DFT results

beta-copper(I) tetraiodomercurate(II) | DFT-HSE06 | theoretical E_g (direct) 1.696 eV [measured: Cu2HgI4 (I-42m): band gap = 1.96 eV (film, optical measurement)]
PtCoO2 (space group R-3m) | DFT-PBEsol | density 11.76 g cm⁻³ | ⟨d_NN⟩ 1.913 Å | a-axis lattice constant 2.808 Å | c 17.74 Å | mean distance between the platinum site and the 2 closest atoms 1.991 Å [measured: a = 2.82, c = 17.8 Å (delafossite)]
ordered Hf0.5Ti0.5O2 (space group Pmn21, No. 31) | DFT-HSE06 | theoretical E_g (direct) 5.101 eV
Sr2TiSnO6 (space group Fm-3m, No. 225), keeping the Ba2TiSnO6 lattice | DFT-PBE | ⟨d_NN⟩ 2.189 Å | mean distance between the strontium site and the 12 closest atoms 2.899 Å
beta-tin monosulfide (space group Cmcm, No. 63), +0.8% [001] uniaxial strain | rev-vdW-DF2 | longest S–neighbour distance in the first coordination sphere 2.913 Å | average strain perpendicular to the loading direction -0.237 %
TaRuAlCo (space group Pmmm, No. 47) | DFT-PBEsol | density 11.22 g cm⁻³ | ⟨d_NN⟩ 2.595 Å | a-axis lattice constant 3.061 Å | lattice parameter b 4.191 Å | c 4.245 Å | mean distance between the aluminum site and the 12 closest atoms 2.732 Å
CsLaFeTaO6 (space group F-43m, No. 216) | DFT-PBEsol | formation energy from the elements -2.39 eV/atom
lithium formate monohydrate (LiCH3O3) | PBE+D3(BJ) | volume 9.6 Å³/atom
carbon dioxide (space group P3221, No. 154) | GW (G₀W₀@PBEsol) | theoretical E_g (direct) 9.289 eV
ordered Mg0.5Zn0.5Se (space group Imma, No. 74) | AM05 | energy difference ΔE with respect to the R-3m ordered configuration -3.509 meV atom⁻¹
ZrSSe (space group P-6m2, No. 187) | PBE+D3(BJ) | density 4.919 g cm⁻³ | ⟨d_NN⟩ 2.636 Å | a-axis lattice constant 3.594 Å | mean distance between the zirconium site and the 6 closest atoms 2.636 Å
C15 TaCo2 | DFT-PBE | formation energy from the elements -0.20 eV/atom
titanium tetrachloride (space group P2/c, No. 13), keeping the HfCl4 lattice | PBE+D3(BJ) (remark: doubtful) | direction-averaged hole mass m_h (harmonic mean) 3.130 mₑ
CoPt4Ni3Si8 (space group Pm, No. 6), +1.6% [001] uniaxial strain | WC | DOS near E_F (about ±0.4 eV) 0.286 states/eV per atom
MoTaSe4 (space group P-6m2, No. 187) | DFT (LDA) | formation energy from the elements -0.77 eV/atom
Cu2CoSe3 (space group P-6m2, No. 187) | DFT-HSE06 | largest on-site spin moment 2.411 μB
Na2TaNbO6 (space group R3, No. 146), +1% [0001] uniaxial strain | DFT-PBEsol | theoretical E_gap 2.69 eV
Mo4S4SeTe3 (space group Pm, No. 6), biaxially strained by +1% in the (001) plane | r2SCAN+D3(BJ) | volume 21.8 Å³/atom
ordered HgSe0.8Te0.2 (space group I-4m2, No. 119) | HSEsol | theoretical E_gap 0.00 eV
NiCu3 (space group R-3m, No. 166), biaxially strained by +1% in the (0001) plane | DFT-PBEsol | a-axis lattice constant 2.520 Å | c 24.40 Å | density 9.255 g cm⁻³ | ⟨d_NN⟩ 2.489 Å | min. Ni–1NN distance 2.478 Å | longest Ni–neighbour distance in the first coordination sphere 2.520 Å
rock-salt yttrium nitride | DFT-PBEsol | volume 14.3 Å³/atom [measured: volume = 14.50 Å³/atom (diffraction)]
InGaN2 (space group P3m1), +2% biaxial strain in the (10-10) plane, other dimensions held | DFT-PBEsol (remark: without LO-TO splitting) | highest-frequency Γ mode without LO–TO splitting 607 cm^-1
LuOI (space group P4/nmm) | GW (G₀W₀@PBE) (remark: doubtful) | theoretical E_g (direct) 4.786 eV
SiGe (space group Pm) | HSE06@PBE | theoretical E_gap 0.90 eV [measured: Si0.5Ge0.5 (alloy, amorphous): optical gap = 1.43 eV (film, hydrogenated a-Si,Ge:H, about 50 at.% Ge, magnetron sputtered, Tauc plot)]